First-principles data

According to LAK, ordered SnS$_{1.6}$Se$_{0.4}$ (#164) has a theoretical width of the largest electronic gap close to E$_{F}$ of 1.394 eV and a theoretical HOMO-LUMO energy gap ΔE$_{HL}$ of 1.394 eV. In experiments on SnS1.6Se0.4 (alloy, P-3m1), the optical gap is 1.9 eV (300 K, piezoreflectance).
According to GGA-PBEsol, Hf$_{2}$MnIn(110) surface (#123) (4.4 Å film) has a WF of 4.19 eV.
At the HSE06 level, LaRhGa (P-62m) shows a density of states within about 0.2 eV of the Fermi energy of 0.683 states/eV per atom.
According to PBEsol+DMFT, Ag$_{3}$PdAu$_{2}$Sn$_{8}$ (#6) has a max. long-lived d moment (PM state) of 0.000 μB, a max. d-shell μ$_{inst}$ of 0.699 μB and a quasiparticle mass enhancement 1/Z of 1.002.
At the HSE06 level, ordered Al$_{0.5}$Ga$_{1.5}$Se$_{3}$ (#8) shows a ρ$_{calc}$ of 4.154 g/cm3, a mean NN distance of 2.381 Å, a unit cell dimension a of 13.22 Å, a lattice parameter b of 7.142 Å, a cell length c of 7.108 Å and a conventional unit cell angle β of 122.2 °.
According to HISS, Si substituting for Ge in TiRuGe (Pnma) (1 in 8) has a density of states within about 0.4 eV of the Fermi energy of 0.111 states/eV per atom.
According to r²SCAN, Pd on the Ta site (Pd$_{\mathrm{Ta}}$) in cubic KTaO$_{3}$ (1 in 7) has a substitution energy of 11.54 eV.
According to HSE06, a (110) slab of Ca$_{4}$Al$_{2}$N (about 8 Å thick (on the ordered crystal's own axes), with Mg for the outermost Ca) has a density of states within about 0.2 eV of the Fermi energy of 0.355 states/eV per atom.
At the GGA-PBEsol level, BaIn$_{6}$AlGa (#99) shows a density of states within about 0.4 eV of the Fermi energy of 0.481 states/eV per atom and a highest Gamma-point phonon wavenumber of the calculated cell of 270.4 cm⁻¹.
According to PBEsol+DMFT, a neutral missing Fe atom (v$_{\mathrm{Fe}}$) (next to 3 Co and 5 Fe) in Fe$_{6}$Co (#166) (28-atom cell) has a max. long-lived d moment (PM state) of 1.926 μB and a max. d-shell μ$_{inst}$ of 2.420 μB.
At the r²SCAN level, FeNiZn2 (P4/mmm) shows a density of states within about 0.2 eV of the Fermi energy of 0.428 states/eV per atom, an average v$_{F}$ of 4.932 10⁵ m/s, a spin polarization near the Fermi level of -33.16 % and a maximum atom-resolved spin moment of 2.825 μB.
According to TM, In$_{3}$Te(11$\bar{2}$0) surface (#166) (4.1 Å film) (remark: doubtful) has a density of states within about 0.2 eV of the Fermi energy of 0.325 states/eV per atom.
According to r²SCAN, a neutral missing Zn atom (v$_{\mathrm{Zn}}$) (next to 5 Ni, 8 Zn and 1 Zr) in ZrNi$_{5}$Zn$_{7}$ (#5) (26-atom cell) has an average outward breathing displacement of the defect's nearest neighbours of -0.025 Å and a largest atomic shift in the host crystal of 0.171 Å.
According to LDA, a neutral missing S atom (v$_{\mathrm{S}}$) (site 1 of 8) in Hf$_{2}$ZrNbS$_{8}$ (#6) (24-atom cell, from the pure elements) (remark: doubtful: it includes the strain energy of another functional's geometry) has a ΔE$_{f}$ of 3.20 eV.
According to MACE-MPA-0 (machine-learned potential), Ta$_{3}$NbIr$_{5}$ (#44) has a shear sound speed (polycrystalline) of 2.350 km s⁻¹ and a Debye temperature from elastic constants of 312.5 K.
At the r²SCAN level, LaGa$_{3}$(001) surface (#12) (13.9 Å film) shows a specific surface energy of 1.01 J/m².
At the GGA-PBEsol level, Hf$_{3}$Mn$_{2}$Fe (#123) shows a unit cell dimension a of 3.113 Å, a cell length c of 9.354 Å, a ρ$_{calc}$ of 12.84 g/cm3, a mean NN distance of 2.696 Å and a separation of the closest pair of atoms of 2.693 Å.
According to r²SCAN, Ge substituting for Sb (7-fold site) in Ba2SrSn2Sb4 (C2/m) (1 in 16) has a density of states within about 0.4 eV of the Fermi energy of 0.239 states/eV per atom.
At the GW (G0W0 from HSE06) level, a neutral missing S atom (v$_{\mathrm{S}}$) in Cd$_{3}$ZnSSe$_{3}$ (#6) (32-atom cell) shows a theoretical width of the largest electronic gap close to E$_{F}$ of 2.408 eV and a theoretical HOMO-LUMO energy gap ΔE$_{HL}$ of 2.408 eV.
According to r²SCAN, a neutral missing Te atom (v$_{\mathrm{Te}}$) (next to 2 Cd, 2 Pb and 2 Sn) in Pb$_{3}$CdSn$_{2}$Te$_{6}$ (#6) (24-atom cell, from the pure elements) has a ΔE$_{f}$ of 2.29 eV.
According to r2SCAN+rVV10, neutral Mo on the Co site (Mo$_{\mathrm{Co}}$) in Mo$_{4}$Co$_{3}$ (#65) (28-atom cell) has a density of states within about 0.4 eV of the Fermi energy of 0.991 states/eV per atom.
At the OFR2 level, MgSn$_{2}$Sb$_{2}$ (#36) (remark: doubtful: it includes the strain energy of another functional's geometry) shows a formation energy per atom of -0.02 eV per atom.
At the r²SCAN level, Ta$_{4}$CoNi (#67) shows a theoretical bandgap of 0.00 eV.
At the r2SCAN+rVV10 level, neutral Mg on the Zn site (Mg$_{\mathrm{Zn}}$) (site 4 of 4) in MgZn$_{2}$O$_{3}$ (#38) (24-atom cell) shows an average outward breathing displacement of the defect's nearest neighbours of -0.024 Å and a largest atomic shift in the host crystal of 0.059 Å.